Simulation summary

LaAgO (100) surface (P4/nmm), 12.0 Å thick by LDA → electron affinity 2.5 eV
CdZn5S5Se (Cm), neutral Zn vacancy (site 1 of 5), 36-atom cell, from the pure elements by PET-OMat-S+D3(BJ) (machine-learned potential) → defect formation energy 3.5 eV
HfZrBiSb (P-3m1) by PBEsol → volume 25 Å³/atom
MgCdZnSe<sub>3</sub> (Imm2) by PBEsol → mean electron mass 0.11 m_e
La<sub>2</sub>AuZnSi<sub>2</sub> (P-6m2) by HSEsol → density of states within about 0.2 eV of the Fermi level 0.654 states/eV per atom
indium sesquitelluride, Al substitutional on In (site 1 of 2) in a sheet, 1/14 substitution by HSE06 → calculated widest gap near the Fermi level 1.461 eV, calculated gap between filled and empty levels 1.461 eV
WAlO<sub>4</sub> (100) surface (Cmmm), 15.9 Å thick by WC (remark: doubtful: it includes the strain energy of another functional's geometry) → surface energy 2.5 J/m2
rock-salt indium monophosphide (Fm-3m) by HSE06 → density of states within about 0.4 eV of the Fermi level 0.419 states/eV per atom
Mn<sub>2</sub>ZnO<sub>6</sub> (P-31m), neutral vacant O site, 27-atom host supercell by PBEsol → density of states within about 0.4 eV of the Fermi level 0.391 states/eV per atom, spin polarisation near the Fermi level 98.87 %, net spin moment of the cell 14 μB, largest spin moment on one atom 2.183 μB
4H(b)-tantalum(IV) selenide, P substitutional on Se (site 1 of 2), 1/24 substitution by r2SCAN+D3(BJ) → density of states within about 0.4 eV of the Fermi level 0.520 states/eV per atom
TiGe, (001)-oriented slab, ~9 Å thick, outermost Ti replaced by Hf by PBEsol → density of states within about 0.2 eV of the Fermi level 0.386 states/eV per atom
tetragonal silicon(IV) sulfide, Mn substitutional on Si, 1/8 substitution by HSE06 → calculated gap between filled and empty levels 0.000 eV, net spin moment of the cell 3 μB, largest spin moment on one atom 3.581 μB
HfTiZnGa (I-4m2) by PET-OMAD-S (machine-learned potential) → elastic constant C44 85.66 GPa, Poisson's ratio (Hill average) 0.300, longitudinal speed of sound in a polycrystal 4.497 km/s, transverse speed of sound in a polycrystal 2.402 km/s, elastic Debye temperature 315.1 K
Ga<sub>3</sub>AlP<sub>2</sub>As<sub>2</sub> (Amm2), Si substitutional on As, 1/8 substitution by r2SCAN+rVV10+SOC (remark: doubtful: it includes the strain energy of another functional's geometry) → substitution energy 1.9 eV
RuCuZn<sub>2</sub> (C2/m), neutral O interstitial, pure-element reservoirs, 36-atom supercell by SevenNet-l3i5 (machine-learned potential) → defect formation energy -0.6 eV
tetradymite-type Bi<sub>2</sub>Se<sub>2</sub>Te, Cl substitutional on Te, doped with 14.3% chlorine by HSE06+D3(BJ) → calculated widest gap near the Fermi level 0.896 eV, calculated gap between filled and empty levels 0.000 eV; vs experimental value: undoped Bi2Se2Te (alloy, R-3m): band gap 0.25 eV (ARPES at 10-80 K)